Computed values

Formula, Space group, System, Functional, Remark, Result, experimental value
TaTiMoP3, "P3m1, #156", -, PBE, -, mean density of states in a window of roughly ±0.2 eV centred on EF 0.385 states/eV per atom, -
LiLaPbP2, Pmmm, -, LDA (VWN), -, mean density of states in a window of roughly ±0.2 eV centred on EF 0.290 states/eV per atom, -
2H-gallium arsenide, -, -, PET-MAD-S 1.6 (machine-learned potential), -, arithmetic mean of the Voigt and Reuss shear moduli 40.26 GPa; E_Hill 99.68 GPa; C11 122.6 GPa; C12 40.50 GPa; C13 25.59 GPa; C33 141.8 GPa, "GaAs (F-43m): shear modulus 47 GPa (polycrystal, 298 K), Young's modulus 123 GPa"
Li2PbMgP2O8, P-3, +0.8% uniaxial strain along [11-20], CHGNet 0.3.0 (machine-learned potential), -, average volume per atom 11.3 Å³ per atom, -
RuGe, F-43m, -, SCAN, doubtful: it includes the strain energy of another functional's geometry, relative energy vs. the P213 polymorph 764.6 meV atom⁻¹, -
SrAl2HfO6, P4/mmm, -, PBE, -, average volume per atom 10.3 Å³ per atom, -
HfVO4, P4/mmm, at 6 GPa, PBEsol, -, net magnetization 0.17 μ_B/atom, -
ZnCl2, -, sheet, HSE06, -, conduction band minimum below the vacuum level 3.04 eV, -
Tl3I2Br, "P-6m2, #187", -, MACE-MPA-0 (machine-learned potential), -, frequency of the lowest Γ-point optical mode (negative values denote imaginary frequencies) 17.66 1/cm, -
ordered Ga0.375Al0.625N, "Cm, #8", -, r2SCAN, doubtful: it includes the strain energy of another functional's geometry, formation energy from the elements -1.23 eV per atom, -
hcp lanthanum, -, uniaxial strain ε = -1.2% along [11-20], PBEsol, -, average volume per atom 34.3 Å³ per atom, unstrained La (Fm-3m): volume 37.13 Å³/atom (diffraction)
LaIrGe, I41md, "+1.6% uniaxial strain along [001], other dimensions held", r2SCAN, -, calculated energy gap 0.00 eV, "unstrained LaIrGe (tI12 (LaPtSi), I41md): band gap 0 eV (a metal, no gap)"